orthorhombic ordered Mg0.25Cd0.25Zn0.5O (space group Amm2), +1.2% biaxial strain in the (001) plane
functional: MACE-MPA-0+D3(BJ) (machine-learned potential)
atomic volume: 13.9 A^3/atom

cubic TiGeO4 (space group F-43m), at 6 GPa
functional: WC
atomic volume: 21.5 A^3/atom

hexagonal ordered In0.5Ga0.5Se0.5Te0.5 (space group P-6m2)
functional: DFT-LDA
remark: doubtful: the gap is so narrow that the bands may be crossed or inverted
theoretical band-gap energy: 0.11 eV

Ba2YNbO6 (space group Fm-3m), +1.8% shear strain between [110] and [001]
functional: HSE06@PBE
theoretical band-gap energy: 4.84 eV
experiment: unstrained Ba2YNbO6 (Fm-3m): band gap = 3.8 eV (powder, diffuse reflectance)

K5VO4 (space group Pmmn)
functional: PBE+U
net magnetization: 0.20 Bohr magnetons per atom

monoclinic ordered Hf0.4Zr0.6N (space group C2/m), +3% shear strain between [001] and [010]
functional: r²SCAN
theoretical band-gap energy: 0.00 eV

AgNa7O4 (space group R-3m)
functional: MACE-MPA-0 (machine-learned potential)
remark: without LO-TO splitting
highest-frequency Γ mode without LO–TO splitting: 479 cm^-1

Sr4As2O (space group I4/mmm)
functional: PBE+D3(BJ)
atomic volume: 26.9 A^3/atom

SnBi2Sb2Te7 (space group P-3m1), at 1 GPa
functional: PET-OMat-S+D3(BJ) (machine-learned potential)
lowest Γ-point phonon frequency excluding acoustic modes (imaginary reported as negative): 20.92 cm^-1

cubic GeHfO3 (space group Pm-3m)
functional: GGA-PBE
formation energy per atom: -2.09 eV atom⁻¹

monoclinic KNaTiO3 (space group C2/c), -3% uniaxial strain along [010]
functional: GGA-PBEsol
longest Na–neighbour distance in the first coordination sphere: 2.324 angstrom
average transverse strain: 0.760 %

hexagonal aluminum diboride (AlB2) (space group P6/mmm), -3% biaxial strain in the (0001) plane
functional: GGA-PBEsol
out-of-plane strain normal to (0001): 0.657 %

orthorhombic ZrSi2O6 (space group C222), -1.2% biaxial strain in the (001) plane
functional: SevenNet-0 (machine-learned potential)
atomic volume: 17.5 A^3/atom

Al2PAs (space group F-43m)
functional: GFN1-xTB (tight binding)
atomic volume: 21.4 A^3/atom

trigonal CdHgZnS3 (space group P3m1)
functional: r2SCAN+D3(BJ)
remark: doubtful: it includes the strain energy of another functional's geometry
formation energy per atom: -0.69 eV atom⁻¹

4H-lead iodide
functional: rev-vdW-DF2
theoretical Eg (direct): 2.179 eV
experiment: PbI2 (P63mc): optical gap = 2.55 eV (nanostructure, 4 nm, 4 K, exciton photoluminescence peak wavelength)

Mg4Zn3O7 (space group R-3m), R-3m order with 29% unlike pairs
functional: MACE-MPA-0 (machine-learned potential)
relative energy vs. the R-3m ordering with 43% heteroatomic pairs: 2.207 meV atom⁻¹

CaAl2TiO6 (space group P4/mmm)
functional: SCAN
formation energy per atom: -2.98 eV atom⁻¹

B2 MgTl (space group Pm-3m), +1.5% biaxial strain in the (001) plane
functional: r²SCAN
atomic volume: 24.2 A^3/atom
experiment: unstrained MgTl (Pm-3m): volume = 23.88 Å³/atom (diffraction)

Co3Pt2Ni3 (space group Pm), +3% uniaxial strain along [010]
functional: GGA-PBEsol
theoretical band-gap energy: 0.00 eV

ZrSiO4 (space group I41md)
functional: GGA-PBEsol
mass density: 4.928 g/cm³
average nearest-neighbor distance ⟨dNN⟩: 1.806 angstrom
a: 6.396 angstrom
lattice parameter c: 6.040 angstrom
average distance from the Zr site to its 6 nearest neighbors: 2.074 angstrom
experiment: ZrSiO4 (α, I41/amd): density = 4.7 g/cm³

rutile tin dioxide, +2% biaxial strain in the (001) plane, other dimensions held
functional: rigid-ion Morse (force field)
strain energy per atom: 13.77 meV atom⁻¹
average in-plane stress (tensile positive): 8.752 GPa

orthorhombic ordered Sc0.75Al0.25N (space group Cmmm), +1.6% biaxial strain in the (001) plane
functional: GW (G₀W₀@PBE)
theoretical Eg (direct): 1.140 eV

monoclinic Bi3V3N8 (space group Pm), -0.8% uniaxial strain along [100]
functional: PET-OMat-S (machine-learned potential)
atomic volume: 16.3 A^3/atom